Calculated properties

Q: What does r2SCAN give for CrP2O7 (P21)?
A: The volume per atom is 12.3 Å^3/atom.

Task: estimate the r2SCAN result for NdIr2Si2 (P4/nmm).
Answer: volume per atom 17.2 Å^3/atom

Task: estimate the HSE06 result for Ga₄SiO₈ (C2/m).
Answer: volume per atom 10.5 Å^3/atom

Task: estimate the PBEsol result for Ca3Pd2Ga2 (Pbcm).
Answer: volume per atom 22.0 Å^3/atom

Q: What does r2SCAN give for Li₂Cr₂O₇ (C2/c)?
A: The volume per atom is 12.9 Å^3/atom.

Q: What does r2SCAN give for Mg6GaO8 (Fm-3m)?
A: The volume per atom is 9.8 Å^3/atom.

Q: What does r2SCAN give for ScHf3N2 (P-3m1)?
A: The volume per atom is 15.6 Å^3/atom.

Task: estimate the r2SCAN+rVV10 result for Cd₂Sn₂SbP₃ (C2).
Answer: volume per atom 27.3 Å^3/atom

Task: estimate the r2SCAN result for Dy3Ga4 (Immm).
Answer: volume per atom 22.4 Å^3/atom

Task: estimate the r2SCAN result for YSc₄Zr (Amm2).
Answer: volume per atom 25.8 Å^3/atom

Task: estimate the r2SCAN+rVV10 result for Bi₃AsSe₂ (C2/c).
Answer: volume per atom 27.4 Å^3/atom

Task: estimate the r2SCAN result for Sc7Ir2S2 (Imm2).
Answer: volume per atom 19.4 Å^3/atom

Task: estimate the r2SCAN result for TiCrC₂ (P6₃/mmc).
Answer: volume per atom 9.1 Å^3/atom

Task: estimate the r2SCAN result for ZrTe₄ (P4/mcc).
Answer: volume per atom 32.6 Å^3/atom

Q: What does r2SCAN+rVV10 give for LiSb₄Te₇ (P3̄m1)?
A: The volume per atom is 31.1 Å^3/atom.

Task: estimate the PBEsol result for Sc₆MnBi₂ (P6̄2m).
Answer: volume per atom 22.1 Å^3/atom

Task: estimate the r2SCAN result for CrB-type CaSi.
Answer: volume per atom 23.7 Å^3/atom
When it is measured, the volume is 24.22 Å³/atom (diffraction).

Q: What does r2SCANh give for GeMoO₄ (I4₁md)?
A: The volume per atom is 10.3 Å^3/atom.

Task: estimate the r2SCAN result for Sr3P2 (I-42d).
Answer: volume per atom 30.5 Å^3/atom

Task: estimate the r2SCAN result for CeCoZn₂ (Cmcm).
Answer: volume per atom 16.6 Å^3/atom

Task: estimate the r2SCAN+rVV10 result for Sc4SbTe3 (I4/mmm).
Answer: volume per atom 25.2 Å^3/atom

Task: estimate the r2SCAN+rVV10 result for SnO(SO₄) (C2/c).
Answer: volume per atom 12.9 Å^3/atom

Task: estimate the r2SCAN result for Zn₄O₃S (I4̄2m).
Answer: volume per atom 13.4 Å^3/atom

Task: estimate the r2SCAN result for Ca₃Pt₇B₂ (R3̄m).
Answer: volume per atom 16.5 Å^3/atom

Task: estimate the r2SCAN result for W2Fe3P (P63/mmc).
Answer: volume per atom 12.4 Å^3/atom

Task: estimate the r2SCAN result for Ba₂LaNbO₆ (C2/m).
Answer: volume per atom 16.2 Å^3/atom
In experiments on it, the volume is 15.61 Å³/atom (300 K, diffraction).

Task: estimate the r2SCANh result for Ag₂HgGeTeSe₃ (P1).
Answer: volume per atom 27.8 Å^3/atom

Task: estimate the r2SCAN result for Hf5GaSn3 (P63/mcm).
Answer: volume per atom 20.6 Å^3/atom

Task: estimate the r2SCAN result for TaNi5Zn2 (P4/mmm).
Answer: volume per atom 11.8 Å^3/atom

Task: estimate the r2SCAN result for CoNi2B (Pnma).
Answer: volume per atom 9.2 Å^3/atom

Task: estimate the HSEsol result for Ag₂CdGeTe₄ (I4̄).
Answer: volume per atom 31.1 Å^3/atom

Task: estimate the r2SCAN+rVV10 result for Cd₂Zn₂SeS₃ (C2).
Answer: volume per atom 22.7 Å^3/atom